{"compound": "Pb5Se4Te", "space_group": "I4/mmm", "method": "HSE06", "calculated minimum direct band gap [eV]": 0.660}
{"compound": "Al6MoO12", "space_group": "R-3, #148", "method": "r²SCAN", "calculated minimum direct band gap [eV]": 2.848}
{"compound": "selenium (Se)", "space_group": "C2221, #20", "method": "CAM-B3LYP", "calculated minimum direct band gap [eV]": 4.767, "experiment": "Se (P3221): smallest direct gap = 1.95 eV (at an unstated temperature)"}
{"compound": "MgCd6ZnS8", "space_group": "P-42m, #111", "system": "4 GPa", "method": "HSE06", "calculated minimum direct band gap [eV]": 2.696}
{"compound": "magnesium orthosilicate (Mg2SiO4)", "space_group": "I4/mmm, #139", "method": "B3LYP", "calculated minimum direct band gap [eV]": 6.559, "experiment": "Mg2SiO4 (forsterite, Pnma): band gap = 8.4 eV (single crystal)"}
{"compound": "Si2PN3", "space_group": "P21", "method": "DD-RSH-CAM", "calculated minimum direct band gap [eV]": 3.638, "median energy of optical transitions [eV]": 7.803}
{"compound": "Cs3SbO4", "space_group": "Imm2, #44", "method": "SCAN0", "calculated minimum direct band gap [eV]": 5.383}
{"compound": "arsenic(III) chloride (AsCl3)", "space_group": "R-3, #148", "system": "6 GPa", "method": "LDA", "calculated minimum direct band gap [eV]": 3.239}
{"compound": "AgCd2GaSe4", "space_group": "Cm, #8", "method": "mTASK", "calculated minimum direct band gap [eV]": 0.790, "experiment": "AgCd2GaSe4 (Pmn21): band gap = 1.7 eV (293 K, optical absorption edge)"}
{"compound": "C4H5F3O3", "space_group": "P-1, #2", "system": "4.5 GPa", "method": "HSE06+D3", "calculated minimum direct band gap [eV]": 6.804}
{"compound": "Au2HgSiS3Se", "space_group": "Cm", "method": "evGW0@r2SCAN", "calculated minimum direct band gap [eV]": 1.086}
{"compound": "SnSiO4", "space_group": "Cmmm, #65", "method": "PBE0", "calculated minimum direct band gap [eV]": 4.478}
{"compound": "Y2ScBN4", "space_group": "Pmmm, #47", "method": "Hartree-Fock", "calculated minimum direct band gap [eV]": 6.901}
{"compound": "BS", "space_group": "P-3m1", "method": "LDA", "calculated minimum direct band gap [eV]": 3.180}
{"compound": "Hg2Mg5S4Se3", "space_group": "R3m, #160", "system": "under biaxial strain of +3% in the (11-20) plane", "method": "HSE06", "calculated minimum direct band gap [eV]": 0.991, "E_strain [meV per atom]": 11.62, "average in-plane stress (tensile positive) [GPa]": 2.535}
{"compound": "La2InGaC2O2", "space_group": "P3m1, #156", "method": "DD-r2SCANH", "calculated minimum direct band gap [eV]": 2.312}
{"compound": "carbon disulfide (CS2)", "space_group": "Pnma, #62", "method": "r2SCAN0", "calculated minimum direct band gap [eV]": 5.220}
{"compound": "Mg2Pb3S3Se2", "space_group": "R-3m, #166", "method": "AM05", "calculated minimum direct band gap [eV]": 0.939}
{"compound": "BeCdHgTe3", "space_group": "Cm", "method": "MN12-SX", "calculated minimum direct band gap [eV]": 1.490, "m_h* (harmonic average over directions) [m₀]": 0.248}
{"compound": "Ga2TaSbO8", "space_group": "Cmmm", "system": "at 6 GPa", "method": "HSE06", "calculated minimum direct band gap [eV]": 3.685}
{"compound": "2H-YCuO2", "system": "(0001) biaxial strain, ε_∥ = -4.5%, ε_⊥ = 0", "method": "HSE06", "calculated minimum direct band gap [eV]": 4.084, "median energy of optical transitions [eV]": 9.287, "E_strain [meV per atom]": 57.16, "average in-plane stress (tensile positive) [GPa]": -14.13}
{"compound": "magnesium metavanadate (MgV2O6)", "space_group": "P-31m, #162", "method": "optB88-vdW+U", "calculated minimum direct band gap [eV]": 2.096}
{"compound": "LiKPb2Cl6", "space_group": "R3, #146", "method": "HSE06", "calculated minimum direct band gap [eV]": 4.487, "median energy of optical transitions [eV]": 7.550}
{"compound": "MgCd2HgS4", "space_group": "I-42m", "system": "+1.6% uniaxial strain along [100]", "method": "PBE0-1/3", "calculated minimum direct band gap [eV]": 3.364, "median energy of optical transitions [eV]": 8.215}
{"compound": "C4H9N7", "space_group": "P21/m", "system": "at 2 GPa", "method": "HSEsol", "calculated minimum direct band gap [eV]": 6.357, "m_h* (harmonic average over directions) [m₀]": 4.241}
{"compound": "Sr2YSbO6", "space_group": "P21/c", "system": "at 8 GPa", "method": "LDA", "calculated minimum direct band gap [eV]": 4.329}
{"compound": "Hf2ZrTiO8", "space_group": "C2/m", "system": "+0.5% biaxial strain in the (001) plane", "method": "GW (G₀W₀@HSE06)", "calculated minimum direct band gap [eV]": 4.670}
{"compound": "Ti2RuNiBi2", "space_group": "I-42d, #122", "method": "PBE0-1/3", "calculated minimum direct band gap [eV]": 1.808}
{"compound": "diamond (carbon)", "method": "HSE06@PBE", "calculated minimum direct band gap [eV]": 6.925, "experiment": "smallest direct gap = 7.4 eV (diamond, 298 K)"}
{"compound": "C2HI5", "space_group": "Pnma, #62", "system": "1.5 GPa", "method": "HSE06+D3(BJ)", "calculated minimum direct band gap [eV]": 2.056, "m_h* (harmonic average over directions) [m₀]": 1.415}
{"compound": "BaSi2", "space_group": "P4332", "system": "-1.2% biaxial strain in the (001) plane", "method": "evGW@r2SCAN", "remark": "doubtful", "calculated minimum direct band gap [eV]": 0.308, "experiment": "BaSi2 (Pnma): smallest direct gap = 1.39 eV (film, 500 nm, 295 K, direct absorption edge from photocurrent spectrum)"}
{"compound": "HgMg4S5", "space_group": "I-4, #82", "system": "uniaxially strained by +3% along [110]", "method": "r²SCAN", "calculated minimum direct band gap [eV]": 2.808}